DFT results

HSEsol predicts that a 2D sheet of In2SeS (remark: doubtful) has an IP of 6.73 eV.
LDA predicts that the (100) surface of Sr2MgWO6 [I4/m] (11.1 Å film) has an IP of 5.33 eV.
SCAN gives a 2D sheet of molybdenum(IV) selenide an IP of 5.50 eV.
PBE predicts that a rock-salt lithium fluoride(110) slab (7.2 Å film) has an IP of 7.14 eV. Experimentally, LiF (Fm-3m) has an ionisation energy of 12 eV (approximate value, top of F 2p valence band).
PBEsol gives the (11-20) surface of Hg2SSe [P3m1] (8.5 Å film) an IP of 5.57 eV.
PBE+D3(BJ) gives the (001) surface of rock-salt RbF [Fm-3m] (23.0 Å film) an IP of 5.68 eV.
LDA gives an InGaP2(100) slab [Pmn2_1, orthorhombic] (8.0 Å film) an IP of 5.61 eV.
WC gives a GeSiO4(100) slab [Cmmm, orthorhombic] (15.3 Å film) an IP of 7.96 eV.
PBE+D3(BJ) gives a 2D sheet of Bi4Sb2Te9 [C2/m, monoclinic] (2 layers) an IP of 4.86 eV.
rev-vdW-DF2 predicts that a 2D sheet of alpha-tin(II) selenide [Pnma, orthorhombic] (2 layers) has an IP of 4.55 eV. In experiments on SnSe (orthorhombic (GeS-type, Pnma)), the ionisation energy is 4.92 eV ((100) face, XPS secondary cut-off).
PBE+rVV10L gives a sheet of Pd2TeSe3 [P21] (1 layer) (remark: doubtful) an IP of 5.19 eV.
PBE predicts that a zinc-blende indium monoantimonide(110) slab [F-43m, cubic] (11.7 Å film) has an IP of 4.52 eV. Measurements on it find an ionisation energy of 4.77 eV (single crystal, (110) face, 300 K, p-type, 5e14 cm-3, photoelectric emission).
PBE+D3 gives the (010) surface of Zn3S2Se [Cc] (11.4 Å film) an IP of 5.86 eV.
HSE06+D3(BJ)-ATM gives a Mg3ZnO4(11-20) slab [R-3m, rhombohedral] (6.0 Å film) an IP of 5.70 eV.
PBE gives the (001) surface of Na2CdSnS4 [I-42m] (6.6 Å film) an IP of 6.33 eV.
PBE predicts that a zinc-blende SiGe(110) slab (9.9 Å film, hydrogen-capped) has an IP of 4.55 eV.